Simulation summary

Within r2SCAN+rVV10, PbGe13O28 in Cmmm is found to have a formation energy per atom of -1.81 eV atom⁻¹.
NaVO3·H2O in P21 was studied in r2SCAN meta-GGA, where its V/N equals 12.0 Å3/atom.
Within r2SCAN+rVV10, PbPtCl6 (lead hexachloroplatinate) in R-3 is found to have a V/N of 25.1 Å3/atom.
Within r2SCAN meta-GGA, CaNdNi2 in R3m is found to have a V/N of 24.8 Å3/atom.
Within r2SCAN meta-GGA, Ba2BiSbO6 in Fm-3m is found to have a crystal density of 7.36 g/cm³, an energy above the convex hull of competing phases of 7 meV atom⁻¹ and an E_coh of 4.80 eV atom⁻¹.
delafossite cuprous aluminate in R-3m was studied in HSE06 hybrid DFT, where its theoretical minimum direct energy gap equals 3.96 eV.
Within r2SCAN meta-GGA, Hf4OS in P63/mmc is found to have a crystal density of 12.21 g/cm³, an energy above the convex hull of competing phases of 61 meV atom⁻¹, an E_coh of 6.70 eV atom⁻¹ and a density of states at the Fermi level of 0.33 per eV per atom.
Within r2SCAN+rVV10, NaInI2 in R-3m is found to have a V/N of 37.0 Å3/atom.
a 20 µm, 2 × 10¹⁵ cm⁻³ doped 4H-AlGaN2 epilayer was studied in Band-to-band tunnelling model with HSE06 gap and PBE momentum matrix elements, where its log10 of the tunneling current density at breakdown equals -14.8 A/cm².
Li2SO4 (lithium sulphate) in Fddd (element: Li, temperature: 600, vacancies: 2) was studied in PET-MAD corrected by r2SCAN, by classical dynamics, where its base-10 logarithm of the lithium tracer diffusivity D* (or its upper bound) at 600 K and 2% vacancies on the Li sublattice, by MD using a DFT-corrected machine-learning potential equals -5.60 cm²/s and its log Li-ion conductivity (or upper bound) at 600 K with 2% Li vacancies equals -0.30 log₁₀ of S/cm.
Within r2SCAN meta-GGA, the (0001) facet of Cu4Li4P3 in P-3m1 is found to have a vacuum work function of 2.24 eV.
Within a search for surface states (r2SCAN), Ba3SrMg2Te2O12 in R3m is found to have a theoretical energy gap at the crystal face of 2.66 eV.
Within r2SCAN meta-GGA, AcO4Pa in R-3m is found to have a V/N of 14.9 Å3/atom.
BaSrTi2O6 (BST50) in Fm-3m was studied in r2SCAN meta-GGA, where its theoretical minimum direct energy gap equals 2.21 eV. In experiments on BaSrTi2O6 (alloy, Pm-3m), the smallest direct gap is 3.96 eV (film, optical transmittance).
Within r2SCAN+rVV10, Lu2Sb2ThZr in C2/m is found to have a maximum magnetic moment on an individual atom of 0.68 μB, a magnetization of 0.00 T, a modulus of the electron spin polarization P(EF) of 0.0 % and an energy gain of the FM state over the most stable alternative spin configuration of -36.2 meV per magnetic atom.
Within the study of a defect (r2SCAN, against HSE06's band edges), hydrogen in an interstitial position in GeO6SrTe in P312 is found to have a defect formation energy at mid-gap under the most favorable growth conditions of 0.22 eV and a formation energy of H_i⁺ at the VBM relative to H2 gas of -2.41 eV.
Si: silicon with 1 C, 2 O and 1 H added, and 1 Si removed, structure e5a2b8 was studied in r2SCAN meta-GGA, where its E − E_initial equals 0.38 eV.
Within HSE06 hybrid DFT, PbTi2SnO6 in P-1 is found to have a theoretical band gap of 2.66 eV.
LaAl11SiO17N2 in Cmc21 was studied in r2SCAN meta-GGA, where its formation energy per atom equals -3.11 eV atom⁻¹.
AlCu6Zn in Fm-3m was studied in r2SCAN meta-GGA, where its crystal density equals 8.21 g/cm³, its energy above the convex hull of competing phases equals 5 meV atom⁻¹, its E_coh equals 3.69 eV atom⁻¹ and its density of states at the Fermi level equals 0.32 per eV per atom.
Within r2SCAN meta-GGA, hydrogen in an interstitial position in PaRhSi3 in I4mm is found to have a H binding energy (one added atom) of -0.43 eV, a V(host + one H atom) − V(host) of 3.3 Å^3 and a change in total cell magnetisation on addition of one hydrogen atom of -0.68 μB.
Within r2SCAN meta-GGA, Cu2Li2Lu2P3 in P-3m1 is found to have a formation energy per atom of -0.94 eV atom⁻¹.
Within r2SCAN meta-GGA, Sc3NiC4 in Immm is found to have a net spin moment of 0.00 μ_B/atom.
O4PbPd in P2/c was studied in HSE06 hybrid DFT, where its theoretical band gap equals 2.72 eV.